Within PBE, Ba2ErInSe3S2 (Cmc21) is found to have a volume of 29.2 Å³/atom. tetragonal Bi4TaO8Cl (P4/mmm) was studied in r2SCAN, where its volume equals 15.1 Å³/atom. Experimentally, Bi4TaO8Cl (Pna21) has a volume of 15.40 Å³/atom (diffraction). Within r2SCAN, tetragonal K2CoMnS4 (I-4) is found to have a volume of 24.1 Å³/atom. rhombohedral CsZn3ScSe5 (R3m) was studied in r2SCAN, where its volume equals 25.4 Å³/atom. Within PBEsol, tetragonal CaFe2P2 (I4/mmm) is found to have a volume of 13.8 Å³/atom. When it is measured, the volume is 14.84 Å³/atom (diffraction). trigonal Cs3V2Cl9 (P-3m1) was studied in r2SCAN+rVV10, where its volume equals 27.4 Å³/atom. Within r2SCAN+rVV10, orthorhombic Rb5Te2Br (Imm2) is found to have a volume of 52.4 Å³/atom. Within r2SCAN+U, monoclinic Li3Mn2(PO4)3 (Cc) is found to have a volume of 10.8 Å³/atom. Within PBE, hexagonal ScMgAl (P-62m) is found to have a volume of 21.2 Å³/atom. Within r2SCAN, triclinic TiCCl4F4 (P-1) is found to have a volume of 20.7 Å³/atom. Within PBE, orthorhombic Cs3AgSn4 (Pmmn) is found to have a volume of 45.5 Å³/atom. Within PBE, trigonal Lu2TeO6 (P-31c) is found to have a volume of 13.5 Å³/atom. Within r2SCAN, trigonal LuY2As3 (P-3m1) is found to have a volume of 24.1 Å³/atom. cubic Lu6Co6Ni16Al (Fm-3m) was studied in PBEsol, where its volume equals 13.2 Å³/atom. Within r2SCAN, hexagonal Tm3Lu3PtBi2 (P-62m) is found to have a volume of 26.5 Å³/atom. Within r2SCAN, tetragonal Li2PrPb6 (I4/mmm) is found to have a volume of 27.6 Å³/atom. Within PBE, KSmGeSe4 (P21) is found to have a volume of 30.5 Å³/atom. As measured, it has a volume of 28.80 Å³/atom (298 K, diffraction). monoclinic MgInPTe (Cc) was studied in HSEsol, where its volume equals 28.8 Å³/atom. trigonal LiBe2AlO4 (P-3m1) was studied in r2SCAN, where its volume equals 7.5 Å³/atom. Within PBE, cubic Hf4OsCu3 (Im-3m) is found to have a volume of 17.1 Å³/atom. rhombohedral Na3ScO2(N3)2 (R-3m) was studied in HSE06, where its volume equals 12.5 Å³/atom. Within r2SCAN, tetragonal Fe2Co5Ir (I4/mmm) is found to have a volume of 11.8 Å³/atom. Within r2SCAN, tetragonal Eu2AlO3N (I4mm) is found to have a volume of 11.9 Å³/atom. monoclinic Rb2Na9LiO6 (Pm) was studied in r2SCAN, where its volume equals 14.8 Å³/atom.